DFT results

Task: estimate the r²SCAN result for wurtzite-derived Mg2N3P.
Answer: magnetization M 0.0 μB per atom

Q: What does r²SCAN give for GaIn6 (space group P21/c)?
A: The magnetization M is 0.0 μB per atom.

Q: What does r²SCAN+rVV10 give for BeTe2Zn (space group I-42d)?
A: The magnetization M is 0.0 μB per atom.

Q: What does r²SCAN+rVV10 give for InAl3As4 (space group P-43m)?
A: The magnetization M is 0.0 μB per atom.

Task: estimate the r²SCAN+D4 result for OSSi (space group P212121).
Answer: magnetization M 0.0 μB per atom

Q: What does r²SCAN give for K7Mo7O24W (space group R3m)?
A: The magnetization M is 0.0 μB per atom.

Q: What does r²SCAN give for Ti4Cu2O (space group Fd-3m) (remark: the magnetic order is undecided)?
A: The magnetization M is 0.3 μB per atom.

Q: What does r²SCAN give for MoScTc3Zr (space group R3m)?
A: The magnetization M is 0.0 μB per atom.

Q: What does HSE06+D3 give for ordered CdGe0.5Si0.5P2 (space group I-4)?
A: The magnetization M is 0.0 μB per atom.

Task: estimate the r²SCAN+U result for Ni2O7Tb2 (space group Fd-3m) (remark: 4f moments left out).
Answer: magnetization M 0.0 μB per atom

Task: estimate the r²SCAN result for Al2CaGe2Zn2 (space group P-6m2).
Answer: magnetization M 0.0 μB per atom

Task: estimate the r²SCAN result for LiCd4AlAs4 (space group P-42m).
Answer: magnetization M 0.0 μB per atom

Q: What does HSE06 give for ordered Zr0.25Ti0.75O2 (space group Pc)?
A: The magnetization M is 0.0 μB per atom.

Task: estimate the r²SCAN+rVV10 result for ordered Hg0.5Cd0.5AsP (space group C2).
Answer: magnetization M 0.0 μB per atom

Task: estimate the r²SCAN+rVV10 result for O6Ti2Zr (space group P1).
Answer: magnetization M 0.0 μB per atom

Task: estimate the revTPSS result for CoFeGeMn (space group P42/mmc).
Answer: magnetization M 1.0 μB per atom
Experimentally, CoFeGeMn (F-43m) has a saturation moment per atom of 1.05 μB (polycrystal, 3 K, vibrating sample magnetometry).

Q: What does r²SCAN give for Cr5Ge3 (space group I4/mcm)?
A: The magnetization M is 0.0 μB per atom.

Q: What does r²SCAN give for Li5Tl2 (space group R-3m)?
A: The magnetization M is 0.0 μB per atom.

Q: What does r²SCAN give for ordered Zr0.5Ti0.5O2 (space group P2/c)?
A: The magnetization M is 0.0 μB per atom.

Task: estimate the r²SCAN+U result for LiIn2MoF6 (space group Fm-3m) (remark: the magnetic order is undecided).
Answer: magnetization M 0.3 μB per atom

Q: What does r²SCAN give for GaO (space group Aea2)?
A: The magnetization M is 0.0 μB per atom.

Q: What does r²SCAN+rVV10 give for GaSiAsSe (space group R3m)?
A: The magnetization M is 0.0 μB per atom.

Task: estimate the r²SCAN result for ScV2MoC3H (space group C2/m).
Answer: magnetization M 0.0 μB per atom

Task: estimate the r²SCAN+U result for Be19CrO20 (space group P-3m1).
Answer: magnetization M 0.0 μB per atom

Task: estimate the r²SCAN+rVV10 result for Ag3Cd3Ga11Te20 (space group P1).
Answer: magnetization M 0.0 μB per atom

Q: What does HSE06 give for Ba7K2O16 (space group P-1)?
A: The magnetization M is 0.0 μB per atom.

Task: estimate the r²SCAN result for Al3Be2Ir5Mn2Se16 (space group P2/m).
Answer: magnetization M 0.0 μB per atom

Task: estimate the r²SCAN+U result for Co4GaLiO8 (space group P213).
Answer: magnetization M 0.0 μB per atom

Q: What does r²SCAN+D4 give for NiAs-type SeTi?
A: The magnetization M is 0.0 μB per atom.

Q: What does r²SCAN+U give for O4OsV (space group Cmmm)?
A: The magnetization M is 0.0 μB per atom.

Q: What does HSE06 give for sillenite Bi12O20Si?
A: The magnetization M is 0.0 μB per atom.

Q: What does r²SCAN give for CuSbSe (space group Pmn21)?
A: The magnetization M is 0.0 μB per atom.